Calculated properties

## LiTiO2 (space group Fd-3m)
r2SCAN results
largest atom-resolved magnetic moment: 0.57 μB
magnetization: 0.04 T
magnitude of the spin polarization at the Fermi level: 14 %
energy gain of the FM state over the most stable alternative spin configuration: -8 meV per magnetic atom

## Cl6 Cs2 Ti1 V1 (space group P-3m1, trigonal)
r2SCAN+U+rVV10 results
largest atom-resolved magnetic moment: 2.46 μB
magnetization: 0.00 T
energy gain of the FM state over the most stable alternative spin configuration: -1 meV per magnetic atom

## LiOsO2(OH)2 (space group Fdd2)
r2SCAN results
largest atom-resolved magnetic moment: 1.07 μB
magnetization: 0.00 T
energy gain of the FM state over the most stable alternative spin configuration: -262 meV per magnetic atom

## Ag1 Hg1 I5 Mn1 (space group P21, monoclinic)
r2SCAN+rVV10 results
largest atom-resolved magnetic moment: 4.46 μB
magnetization: 0.00 T
energy gain of the FM state over the most stable alternative spin configuration: -31 meV per magnetic atom

## Cs1 Gd1 S2 (space group R-3m, rhombohedral)
PBE results
largest atom-resolved magnetic moment: 6.89 μB
magnetization: 0.00 T
energy gain of the FM state over the most stable alternative spin configuration: -4 meV per magnetic atom

## cobalt hexafluorozirconate (space group P-1, triclinic)
r2SCAN+U results
largest atom-resolved magnetic moment: 2.66 μB
magnetization: 0.29 T
energy gain of the FM state over the most stable alternative spin configuration: 0.0 meV per magnetic atom

## Cs1 F4 Ti1 (space group P4/nmm, tetragonal)
r2SCAN results
largest atom-resolved magnetic moment: 0.68 μB
magnetization: 0.00 T
energy gain of the FM state over the most stable alternative spin configuration: -26 meV per magnetic atom

## Fe2 O5 V1 (space group C2/c, monoclinic)
r2SCAN+U results
largest atom-resolved magnetic moment: 3.96 μB
magnetization: 0.00 T
energy gain of the FM state over the most stable alternative spin configuration: -71.3 meV per magnetic atom

## Gd1 Hf1 Re4 (space group P63mc, hexagonal)
r2SCAN results
largest atom-resolved magnetic moment: 7.07 μB
magnetization: 0.74 T
magnitude of the spin polarization at the Fermi level: 2 %
energy gain of the FM state over the most stable alternative spin configuration: 2 meV per magnetic atom

## Co2 Ga2 Sr1 (space group I4/mmm, tetragonal)
r2SCAN results
largest atom-resolved magnetic moment: 1.32 μB
magnetization: 0.00 T
magnitude of the spin polarization at the Fermi level: 0.0 %
energy gain of the FM state over the most stable alternative spin configuration: -69 meV per magnetic atom

## Ca1 Fe2 La1 O6 (space group Pmn21, orthorhombic)
r2SCAN results
largest atom-resolved magnetic moment: 3.73 μB
magnetization: 0.40 T
magnitude of the spin polarization at the Fermi level: 19 %
energy gain of the FM state over the most stable alternative spin configuration: -49 meV per magnetic atom

## Ba3 Br1 Mn1 Te4 (space group I4/mcm, tetragonal)
PBE results
largest atom-resolved magnetic moment: 3.67 μB
magnetization: 0.14 T
magnitude of the spin polarization at the Fermi level: 100 %
energy gain of the FM state over the most stable alternative spin configuration: 27 meV per magnetic atom

## Co1 Ir3 (space group Pm-3m, cubic)
r2SCAN results
largest atom-resolved magnetic moment: 2.04 μB
magnetization: 0.00 T
magnitude of the spin polarization at the Fermi level: 0.0 %
energy gain of the FM state over the most stable alternative spin configuration: -55.5 meV per magnetic atom

## KLi2FeO3 (space group Cmcm)
r2SCAN results
largest atom-resolved magnetic moment: 3.51 μB
magnetization: 0.00 T
energy gain of the FM state over the most stable alternative spin configuration: -224 meV per magnetic atom

## TbMnSi2 (space group Cmcm)
PBE results
remark: 4f moments left out
largest atom-resolved magnetic moment: 1.87 μB
magnetization: 0.33 T
magnitude of the spin polarization at the Fermi level: 14 %
energy gain of the FM state over the most stable alternative spin configuration: 2 meV per magnetic atom

## Fe3 Na5 O8 (space group P43212, tetragonal)
r2SCAN+U results
remark: the magnetic order is undecided
largest atom-resolved magnetic moment: 3.84 μB
energy gain of the FM state over the most stable alternative spin configuration: -6.7 meV per magnetic atom

## Fe2O3 (space group Cm)
r2SCAN+U results
largest atom-resolved magnetic moment: 3.97 μB
measured: Fe2O3 (α, R-3c): ordered moment = 4.9 μB (for Fe, 4.2 K)

## Ra2WMoO6 (space group R-3m)
r2SCAN+U results
largest atom-resolved magnetic moment: 1.71 μB
magnetization: 0.16 T
energy gain of the FM state over the most stable alternative spin configuration: 65 meV per magnetic atom

## Cs3 O16 V7 (space group Cm, monoclinic)
r2SCAN+U results
remark: the magnetic order is undecided
largest atom-resolved magnetic moment: 1.41 μB
magnetization: 0.14 T
energy gain of the FM state over the most stable alternative spin configuration: 0.5 meV per magnetic atom

## Mn1 Ni2 O4 (space group Cmmm, orthorhombic)
r2SCAN+U results
largest atom-resolved magnetic moment: 2.67 μB
magnetization: 0.49 T
energy gain of the FM state over the most stable alternative spin configuration: -73.2 meV per magnetic atom

## LiMn2F5 (space group I-42m)
r2SCAN results
largest atom-resolved magnetic moment: 4.21 μB
magnetization: 0.00 T
energy gain of the FM state over the most stable alternative spin configuration: -21 meV per magnetic atom

## Cr1 Cs4 S5 (space group Cc, monoclinic)
PBE results
largest atom-resolved magnetic moment: 1.63 μB
magnetization: 0.06 T
energy gain of the FM state over the most stable alternative spin configuration: 0.0 meV per magnetic atom

## Cu2 I6 Tc1 (space group R-3, rhombohedral)
r2SCAN+rVV10 results
largest atom-resolved magnetic moment: 2.18 μB
magnetization: 0.00 T
energy gain of the FM state over the most stable alternative spin configuration: -24 meV per magnetic atom

## UPS (space group P4/nmm)
LDA results
remark: the magnetic order is undecided
largest atom-resolved magnetic moment: 1.43 μB
magnetization: 0.00 T
magnitude of the spin polarization at the Fermi level: 0.0 %
energy gain of the FM state over the most stable alternative spin configuration: -1 meV per magnetic atom
measured: ordered moment = 1.6 μB (ZrSiS type, for U), saturation moment per atom = 0.3433 μB (single crystal, 20 K, vibrating-sample magnetometry)

## Br2 Eu6 F1 N3 (space group P-3m1, trigonal)
r2SCAN+rVV10 results
remark: the magnetic order is undecided
largest atom-resolved magnetic moment: 6.65 μB
magnetization: 0.67 T
magnitude of the spin polarization at the Fermi level: 24 %
energy gain of the FM state over the most stable alternative spin configuration: 0.0 meV per magnetic atom

## double perovskite Y2CoMnO6
r2SCAN+U+rVV10 results
largest atom-resolved magnetic moment: 2.72 μB
magnetization: 0.64 T
energy gain of the FM state over the most stable alternative spin configuration: 9 meV per magnetic atom

## Ba1 Ga1 Mn1 (space group P4/nmm, tetragonal)
r2SCAN results
remark: the magnetic order is undecided
largest atom-resolved magnetic moment: 4.05 μB
magnetization: 0.00 T
magnitude of the spin polarization at the Fermi level: 0.0 %
energy gain of the FM state over the most stable alternative spin configuration: -3 meV per magnetic atom

## Co3 Fe1 H1 (space group Pm-3m, cubic)
PBE results
largest atom-resolved magnetic moment: 2.79 μB
magnetization: 1.70 T
magnitude of the spin polarization at the Fermi level: 67 %
energy gain of the FM state over the most stable alternative spin configuration: 93 meV per magnetic atom

## KNb3Te6 (space group P-62m)
r2SCAN+rVV10 results
remark: the magnetic order is undecided
largest atom-resolved magnetic moment: 0.46 μB
magnetization: 0.00 T
magnitude of the spin polarization at the Fermi level: 0.0 %
energy gain of the FM state over the most stable alternative spin configuration: -1 meV per magnetic atom

## Gd2Ir3PtSi4 (space group P-4m2)
r2SCAN results
largest atom-resolved magnetic moment: 7.11 μB
magnetization: 0.00 T
magnitude of the spin polarization at the Fermi level: 0.0 %
energy gain of the FM state over the most stable alternative spin configuration: -18 meV per magnetic atom

## Fe1 I6 Ru1 (space group P-31m, trigonal)
r2SCAN+U results
largest atom-resolved magnetic moment: 3.85 μB
magnetization: 0.00 T
energy gain of the FM state over the most stable alternative spin configuration: -5 meV per magnetic atom

## Ga3 V5 (space group I4/mcm, tetragonal)
r2SCAN results
largest atom-resolved magnetic moment: 1.31 μB
magnetization: 0.00 T
magnitude of the spin polarization at the Fermi level: 0.0 %
energy gain of the FM state over the most stable alternative spin configuration: -53 meV per magnetic atom